Simulation summary

CdI2-type MgI2, sulfur incorporated on the iodine sublattice (SI), site fraction 1/18
functional: r²SCAN+D3(BJ)
unit cell dimension a: 4.137 Å
lattice parameter c: 6.877 Å
mean dopant-site bond length (CN = 3): 2.528 Å
atomic volume change ΔΩ/Ω_0: -0.931 %

CoSO in P3m1
functional: PBE+D3(BJ)
unit cell dimension a: 3.016 Å
lattice parameter c: 4.494 Å
ρ: 5.020 g/cm3
nearest-neighbor distance averaged over all atoms: 2.030 Å
average layer-to-layer distance: 4.494 Å

ZnGeAs2 in R3m
functional: PBEsol
unit cell dimension a: 4.013 Å
lattice parameter c: 19.43 Å
ρ: 5.291 g/cm3
nearest-neighbor distance averaged over all atoms: 2.416 Å
minimum interatomic distance: 2.380 Å
expt.: ZnGeAs2 (chalcopyrite, I-42d): density = 5.32 g/cm³

In2AlN2P in Cm
functional: r2SCAN
unit cell dimension a: 13.16 Å
unit-cell edge length b: 3.671 Å
lattice parameter c: 8.699 Å

PbSi2N4 in I-42d, aluminum incorporated on the lead sublattice (AlPb), site fraction 1/4
functional: PBE
unit cell dimension a: 6.816 Å
lattice parameter c: 6.988 Å
mean dopant-site bond length (CN = 4): 1.900 Å
atomic volume change ΔΩ/Ω_0: -3.733 %

Sb, (0001) film, ≈15-Å-thick layer
functional: PBEsol
unit cell dimension a: 4.324 Å
nearest-neighbor distance averaged over all atoms: 2.924 Å
thickness d from the bottommost to the topmost atom: 12.65 Å

Na2MgS2 in P-4m2
functional: PBEsol
unit cell dimension a: 4.388 Å
lattice parameter c: 6.378 Å
ρ: 1.817 g/cm3
nearest-neighbor distance averaged over all atoms: 2.633 Å
mean separation ⟨d⟩ between sulfur and its 6 closest neighbors: 2.672 Å

wurtzite HgS in P6_3mc
functional: r2SCAN
unit cell dimension a: 4.201 Å
lattice parameter c: 6.855 Å
ρ: 7.374 g/cm3
nearest-neighbor distance averaged over all atoms: 2.569 Å
minimum interatomic distance: 2.569 Å
expt.: HgS (α (red), P3121): density = 8.17 g/cm³

ordered In0.5Ga0.5P in P3m1
functional: PBEsol
unit cell dimension a: 3.986 Å
lattice parameter c: 6.593 Å
ρ: 4.512 g/cm3
nearest-neighbor distance averaged over all atoms: 2.405 Å
mean separation ⟨d⟩ between phosphorus and its 4 closest neighbors: 2.453 Å

beta-Zr2N2S
functional: PBEsol
unit cell dimension a: 3.594 Å
lattice parameter c: 12.71 Å
expt.: a = 3.602, c = 12.817 Å (powder, diffraction)

B2 RuTi in Pm-3m
functional: PBEsol
unit cell dimension a: 3.047 Å
ρ: 8.746 g/cm3
nearest-neighbor distance averaged over all atoms: 2.638 Å
minimum interatomic distance: 2.638 Å
expt.: a = 3.07 Å (B2)

In2MnFeO6 in P-6m2
functional: PBE
unit cell dimension a: 3.392 Å
lattice parameter c: 12.19 Å